Calculated properties

Within PET-OMat-S (machine-learned potential), beta-Be is found to have a volume per atom of 7.8 Å³ per atom. As measured, Be (P63/mmc) has a volume of 8.11 Å³/atom (diffraction). Within r²SCAN, CoAl₂O₄ spinel (remark: not the ground state) is found to have a highest spin moment of any atom of 2.551 Bohr magnetons. Experimentally, it has an ordered moment of 2.4 μB (spinel, powder, for Co, 1.6 K, zero-field 59Co NMR with measured hyperfine coupling). Within LDA, ZrGe in Fm3̄m is found to have a ΔEf of -0.84 eV atom⁻¹. YSc2N3 in Cmcm (-1.5% uniaxial strain along [010]) was studied in LDA, where its electron band mass equals 0.35 m0. CdHgPCl in Pmm2 (-1.2% (010) biaxial strain) was studied in HSE06@PBE, where its calculated VBM–CBM gap equals 1.56 eV. Hf₅Co₄Ni in P4/mmm was studied in LDA, where its total magnetic moment per atom equals 0.00 μB per atom. WC-type TaAs was studied in LDA, where its ΔEf equals -0.63 eV atom⁻¹. TiWTa2 in C2/m (C2/m order with 67% unlike pairs) was studied in PBE, where its volume per atom equals 17.3 Å³ per atom. Within RPBE, TiTaC in P3m1 is found to have a density of states N(E) averaged over approximately EF ± 0.2 eV of 0.960 states/eV per atom and a mean Fermi velocity ⟨vF⟩ of 2.699 10⁵ m/s. V2S5 in Cmmm (at 1.5 GPa) was studied in MACE-MPA-0 (machine-learned potential), where its volume per atom equals 21.0 Å³ per atom. Ruddlesden–Popper Sr₂FeO₃F (FM state) was studied in r²SCAN, where its total magnetic moment per atom equals 0.67 μB per atom. ordered Hf₀.₅Zr₀.₅O₂ in P2₁ (+1.2% (010) biaxial strain) was studied in SevenNet-l3i5 (machine-learned potential), where its E_strained − E_unstrained equals 2.729 meV/atom and its mean in-plane stress σ∥ (positive = tensile) equals 3.113 GPa. BaGa₂Si₂O₈ in P3̄ was studied in PBEsol, where its ΔEf equals -2.61 eV atom⁻¹. NaNbS₂ in P6₃/mmc (-3.6% (101̄0) biaxial strain) was studied in PBE, where its unit-cell edge length c equals 13.75 angstrom, its D_calc equals 4.361 g/cm^3, its average nearest-neighbour interatomic distance equals 2.541 angstrom, its shortest Nb–X distance (X in the first shell) equals 2.479 angstrom, its first-shell Nb bond distance (max.) equals 2.520 angstrom and its lattice strain perpendicular to the (101̄0) planes equals 2.163 %. When unstrained NaNbS2 (P63/mmc) is measured, a = 3.366, c = 14.52 Å (diffraction). MnFePtPd in Pmmm was studied in PBEsol, where its density of states N(E) averaged over approximately EF ± 0.4 eV equals 0.822 states/eV per atom and its highest spin moment of any atom equals 3.414 Bohr magnetons. Within r²SCAN, Heusler TiFe2Sn in Fm-3m (-0.8% biaxial strain in the (001) plane) is found to have a calculated VBM–CBM gap of 0.32 eV. Ti3Co2NiSi3 in Amm2 (+2.25% biaxial strain in the (001) plane) was studied in PBE, where its first-shell Ti bond distance (max.) equals 3.152 angstrom and its lattice strain perpendicular to the (001) planes equals -1.642 %. A free-standing 2D crystal of ordered PtS₀.₅Se₁.₅ was studied in HSE03, where its calculated VBM–CBM gap equals 1.94 eV. Within PBEsol, CeRu2Si2 in I4/mmm (-3% uniaxial strain along [100], other dimensions held) is found to have an average nearest-neighbour interatomic distance of 2.497 angstrom, a shortest Si–X distance (X in the first shell) of 2.345 angstrom and a first-shell Si bond distance (max.) of 2.477 angstrom. Within PBE+D3, ordered CdS₀.₈Se₀.₂ in R3m is found to have an electron band mass of 0.11 m0. Within PBE, ScHF2 in P4/mmm (remark: without LO-TO splitting) is found to have a highest phonon wavenumber at q = 0 (without LO–TO splitting) of 1349 cm^-1. Within r²SCAN, Fe₃Pt₂Ni₃ in P4̄m2 is found to have a total magnetic moment per atom of 1.57 μB per atom. Within r²SCAN, MoP in P-6m2 (-0.8% uniaxial strain along [0001]) is found to have a volume per atom of 14.4 Å³ per atom. In experiments on unstrained MoP (P-6m2), the volume is 14.35 Å³/atom (diffraction). ordered Ta₀.₂₅Nb₀.₇₅P in Cc (Cc-ordered, unlike-pair fraction 38%) was studied in PET-OMat-S (machine-learned potential), where its ΔEf equals -0.97 eV atom⁻¹.